{"compound": "orthorhombic TlHgCl3", "space_group": "Pnma", "system": "on the r2SCAN+rVV10 structure", "method": "LAK", "calculated band gap [eV]": 2.99, "experimental value": "band gap 2.74 eV (single crystal, 292 K, optical absorption edge)"}
{"compound": "cubic K2Cd(CN)4", "space_group": "Fd-3m", "method": "AM05", "isotropic shear modulus [GPa]": 3.64, "isotropic Young's modulus [GPa]": 10.0, "isotropic Poisson's ratio": 0.377, "elastic constant C11 [GPa]": 19.5, "elastic constant C12 [GPa]": 10.7, "elastic constant C13 [GPa]": 10.7}